DFT results

## TiHfCl₈ in P2, [001] axis strained uniaxially by -1.5%
PBE+D3(BJ) results
remark: without LO-TO splitting
highest zone-center phonon: 440 cm-1

## Ga₂MgP₂ in P6₃/mmc
PET-OMAD-S (machine-learned potential) results
shear modulus (Hill average): 40.73 GPa
Young's modulus (Hill average): 102.3 GPa
elastic constant C11: 133.1 GPa
elastic constant C12: 42.15 GPa
elastic constant C13: 36.65 GPa
elastic constant C33: 130.9 GPa

## NiWO4 in P2/c
PW91 results
magnetic moment: 0.3 μB/atom

## GaZn₅ in P-6m2, [1-100] axis strained uniaxially by -4.5%
PBEsol results
uniaxial stress, positive in tension: -4.985 GPa

## CdSeO₄ in Cmcm, [100] axis strained uniaxially by +0.75%
r2SCAN results
computed smallest direct gap: 2.987 eV

## Y₂LiNaS₄ in P1, P1 ordering
MACE-MPA-0+D3(BJ) (machine-learned potential) results
shear modulus (Hill average): 36.82 GPa
Young's modulus (Hill average): 90.81 GPa
highest zone-centre vibration of the computed cell: 329.9 cm⁻¹
energy relative to the C2/m order: 26.30 meV/atom
Poisson's ratio (Hill average): 0.233
longitudinal speed of sound in a polycrystal: 5.595 km/s

## Ag₂KBN₂ in I4/mmm
LDA results
volume: 14 Å³/atom

## GaInSe₂ in P3m1, -0.75% equibiaxial strain in (0001)
r2SCAN+D3(BJ) results
lattice constant a: 3.851 Å
lattice constant c: 33.29 Å
density: 5.322 g/cm³
mean distance to the nearest neighbour: 2.540 Å
shortest distance from Se to its first shell of neighbours: 2.485 Å
longest distance from Se to its first shell of neighbours: 2.607 Å

## Ge₃SiO₈ in C2/m, [001] axis strained uniaxially by -1.6%
GLLB-SC results
electron effective mass: 0.34 m_e

## ScLuO₃ in I4/mcm
PBE results
lowest optical phonon at the zone centre (negative if imaginary): -268.0 cm⁻¹

## Sn₂NiCo in Pnnm
MACE-MPA-0 (machine-learned potential) results
remark: without LO-TO splitting
highest zone-center phonon: 225 cm-1

## MoWO₆ in Pm
LDA results
remark: doubtful
electron effective mass: 0.67 m_e

## TiTaSe₄ in P-6m2
PBE+D3(BJ) results
density: 7.090 g/cm³
mean distance to the nearest neighbour: 2.578 Å
lattice constant a: 3.435 Å
lattice constant c: 12.48 Å
mean distance from the Ti site to its 6 nearest neighbours: 2.558 Å

## Sb₄S₃Se₃, two-dimensional crystal, isotropic in-plane strain of -1%
r2SCAN results
remark: doubtful
ionization potential: 5.7 eV

## HfTiZr2O8 in P-42m, +3% uniaxial strain along [001], other dimensions held
r2SCAN results
computed band gap: 3.7 eV

## anatase TiO₂ in I4₁/amd, -1% equibiaxial strain in (001)
PBEsol results
remark: without LO-TO splitting
highest zone-center phonon: 645 cm-1
measured: unstrained TiO2 (anatase, I41/amd): highest zone-centre phonon 639 cm⁻¹ (powder, Raman)